Task: estimate the PBEsol result for trigonal Re8Ti3Zr [P3m1] (shear strain of +2.25% between the [11-20] and [1-100] directions).
Answer: calculated energy gap 0.00 eV

Q: What does PBE give for tetragonal Mg2O6SnTi [P4/mmm]?
A: The calculated energy gap is 0.88 eV.

In experiments on unstrained La2O3 (P-3m1), the band gap is 6.0 eV.
Q: What does PBEsol give for hexagonal lanthanum sesquioxide ((0001) in-plane biaxial strain of +0.5%)?
A: The calculated energy gap is 3.73 eV.

Task: estimate the LDA result for rhombohedral HgSSeZn [R3m] ((0001) in-plane biaxial strain of +1%).
Answer: calculated energy gap 0.00 eV

Q: What does GW (G₀W₀@PBE) give for HfPtSi [F-43m] (+2% biaxial strain in the (110) plane)?
A: The calculated energy gap is 1.34 eV.

Q: What does PBEsol0 give for rhombohedral Mg3O4Zn [R-3m]?
A: The calculated energy gap is 5.83 eV.

Task: estimate the PBE result for hexagonal BiMg2 [P-6m2].
Answer: calculated energy gap 0.00 eV

Task: estimate the PBE result for orthorhombic C2IrY [Amm2] (in the unit cell of YCoC2).
Answer: calculated energy gap 0.00 eV

Task: estimate the LDA result for Pb4SSeTe2 [R3m].
Answer: calculated energy gap 0.28 eV

Task: estimate the r2SCAN result for rhombohedral RbS2Se2TlYb2 [R3m] ((0001) in-plane biaxial strain of -3.6%).
Answer: calculated energy gap 0.00 eV

Task: estimate the PBEsol result for LaIn2N3 [P-3m1].
Answer: calculated energy gap 0.18 eV

Task: estimate the PBE result for orthorhombic AuSbSn8 [C222] (8 GPa).
Answer: calculated energy gap 0.00 eV

Q: What does LDA give for CdZn2O3 [P3m1] (on the lattice of MgZn2O3)?
A: The calculated energy gap is 0.00 eV.

Experiment gives MoS2Se2W (alloy, P63/mmc) an optical gap of 1.74 eV (nanostructure, UV-Vis absorbance).
Task: estimate the HSE06@PBE result for hexagonal MoS2Se2W [P-6m2] ((0001) in-plane biaxial strain of +1.5%).
Answer: calculated energy gap 0.79 eV

Q: What does LDA give for orthorhombic Ge4Ta3Zr [Pmm2] (in the unit cell of ZrTa3Si4)?
A: The calculated energy gap is 0.00 eV.

Experiment gives unstrained Ta2O5 (phase not stated) a band gap of 4.0 eV.
Q: What does PW91 give for Ta2O5 [Pmm2] (+3.6% biaxial strain in the (001) plane)?
A: The calculated energy gap is 1.71 eV.

Task: estimate the PBE result for orthorhombic ZnSnN2 [Pna21] (remark: doubtful: the gap is so narrow that the bands may be crossed or inverted).
Answer: calculated energy gap 0.11 eV

Experimentally, unstrained AgGaSe2 (I-42d) has a band gap of 1.8 eV.
Q: What does PBE give for chalcopyrite silver selenogallate [I-42d] (under biaxial strain of +4.5% in the (001) plane, other dimensions fixed) (remark: doubtful: so small a gap may close between the k-points)?
A: The calculated energy gap is 0.10 eV.

Task: estimate the PBE0@PBE result for monoclinic Mo3S3Te5W [Pm].
Answer: calculated energy gap 1.82 eV

When Si0.5Ge0.5 (alloy, amorphous) is measured, the optical gap is 1.43 eV (film, hydrogenated a-Si,Ge:H, about 50 at.% Ge, magnetron sputtered, Tauc plot).
Q: What does RPBE give for SiGe [Imm2] (remark: doubtful: so small a gap may close between the k-points)?
A: The calculated energy gap is 0.03 eV.

Q: What does GW (G₀W₀@PBE) give for MoSi2-type Al2Os ((001) in-plane biaxial strain of -1.6%)?
A: The calculated energy gap is 0.88 eV.

Task: estimate the PBE result for cubic Cr4CuS8V [F-43m] (remark: not the ground state).
Answer: calculated energy gap 0.39 eV

Task: estimate the r²SCAN+D3(BJ) result for hexagonal Al2SSe [P-6m2] (P-6m2 ordered phase, 33% dissimilar pairs).
Answer: calculated energy gap 1.64 eV

Q: What does PBEsol give for berthierite (FeSb2S4) [Pnma] (-2.4% biaxial strain in the (001) plane)?
A: The calculated energy gap is 0.00 eV.

Q: What does GLLB-SC give for hexagonal C7PbSi4 [P-6] (2 GPa)?
A: The calculated energy gap is 1.03 eV.

Task: estimate the GLLB-SC result for an atomically thin sheet of MoTe6W2.
Answer: calculated energy gap 1.65 eV

Q: What does PBEsol give for Sn5GeSi10 [P2] (+1% biaxial strain in the (100) plane)?
A: The calculated energy gap is 0.00 eV.

Q: What does PBEsol give for cubic CsH6KMn [F-43m]?
A: The calculated energy gap is 2.34 eV.

Q: What does HSE06@PBE give for monoclinic Hf3N8Si3 [C2]?
A: The calculated energy gap is 3.06 eV.

Task: estimate the PBEsol result for AuAgCd2 [Fm-3m] (on the lattice of AuAgZn2).
Answer: calculated energy gap 0.00 eV

Task: estimate the HSE06@PBE result for an atomically thin sheet of S3SeSn2 (under an in-plane biaxial strain of +1.5%).
Answer: calculated energy gap 1.98 eV

In experiments on unstrained KCl (phase not stated), the band gap is 8.5 eV (approximate, exciton absorption not clearly separated, optical absorption).
Task: estimate the PBEsol result for B2 muriate of potash (in the unit cell of TlCl).
Answer: calculated energy gap 4.89 eV